DFT results

According to r²SCAN, AsPO4 in P21 has a volume of 12.9 Å^3/atom. As measured, AsPO4 (Pnma) has a volume of 12.71 Å³/atom (diffraction). At the r2SCAN+rVV10 level, FNTi in P4/nmm shows a volume of 11.2 Å^3/atom. According to GGA-PBEsol, AuCdO6Pb2 in Cmmm has a volume of 14.5 Å^3/atom. According to r²SCAN, NaO6TeU in Cm (spin-unpolarized) has a volume of 18.1 Å^3/atom. According to r²SCAN, Cs2S2Te in Imm2 has a volume of 37.0 Å^3/atom. At the r2SCAN+rVV10 level, TiPtZn2 in F-43m shows a volume of 14.4 Å^3/atom. At the r²SCAN level, Ag2Mg in Cmcm shows a volume of 17.6 Å^3/atom. At the GGA-PBEsol level, AsSr in P-6m2 shows a volume of 29.8 Å^3/atom. At the r²SCAN level, YAl4B in P6/mmm shows a volume of 16.3 Å^3/atom. At the r²SCAN level, LiGa3 in Pm-3m shows a volume of 16.0 Å^3/atom. At the r²SCAN level, Ba2NaNb3O10 in I-4m2 shows a volume of 14.9 Å^3/atom. At the r²SCAN level, BaS3Se in R3m shows a volume of 27.1 Å^3/atom. At the GGA-PBEsol level, Nb2AsP in P-6m2 shows a volume of 16.3 Å^3/atom. At the r²SCAN level, Th2SnPo in P-6m2 shows a volume of 35.0 Å^3/atom. At the r2SCAN+rVV10 level, Na2SnSe3 in Cc shows a volume of 30.0 Å^3/atom. At the r2SCAN+rVV10 level, CaGaN in P4/nmm shows a volume of 15.7 Å^3/atom. As measured, it has a volume of 16.05 Å³/atom (diffraction).